Simulation summary

According to DFT-HSE06, KRb2TiCl6 (R-3) has a formation enthalpy of -2.05 eV atom⁻¹. According to DFT-PBEsol, Al2InNAs2 (Cm) has a formation enthalpy of -0.38 eV atom⁻¹. According to MACE-MPA-0+D3(BJ) (machine-learned potential), ordered Cs0.5Rb1.5CaH4 (Amm2) has a formation enthalpy of -0.46 eV atom⁻¹. According to DFT-HSE06, RbSb (P2_12_12_1) has a formation enthalpy of -0.49 eV atom⁻¹. Measurements on it find a formation enthalpy of -100 kJ/mol (298.15 K, National Bureau of Standards selected value). According to MACE-MPA-0 (machine-learned potential), Sc6As5Se (C2/m) has a formation enthalpy of -1.45 eV atom⁻¹. According to TM, In2Au2Ag2Ba3 (Cm) (remark: doubtful: it includes the strain energy of another functional's geometry) has a formation enthalpy of -0.37 eV atom⁻¹. At the DFT-PBEsol level, SrRh2Bi2 (P21/m) shows a formation enthalpy of -0.41 eV atom⁻¹. At the DFT-HSE06 level, NiRuSc2 (P4/mmm) (remark: doubtful: it includes the strain energy of another functional's geometry) shows a formation enthalpy of -0.70 eV atom⁻¹. At the PET-OMat-S (machine-learned potential) level, NiCu3Ru2W2 (Fmmm) shows a formation enthalpy of 0.21 eV atom⁻¹. According to MACE-MPA-0 (machine-learned potential), SrBa2O3 (Immm) has a formation enthalpy of -2.66 eV atom⁻¹. According to optB86b-vdW, AlMn3Sc2 (R-3m) (remark: doubtful: it includes the strain energy of another functional's geometry) has a formation enthalpy of -0.25 eV atom⁻¹. At the DFT-r2SCAN level, Ga4Ag5 (I4/mmm) shows a formation enthalpy of 0.09 eV atom⁻¹. At the DFT-PBEsol level, Cu2V2O7 (Fdd2) (remark: not the ground state) shows a formation enthalpy of -1.69 eV atom⁻¹. According to RPA@r2SCAN, W5Ta2Al (Pm) has a formation enthalpy of 0.00 eV atom⁻¹. According to DFT-HSE06, Cs3RbBa4As2Sb2 (I4mm) has a formation enthalpy of -0.87 eV atom⁻¹. At the DFT-r2SCAN level, rock-salt strontium sulfide (Fm-3m) shows a formation enthalpy of -2.49 eV atom⁻¹. In experiments on SrS (Fm-3m), the formation enthalpy is -472.4 kJ/mol (298 K).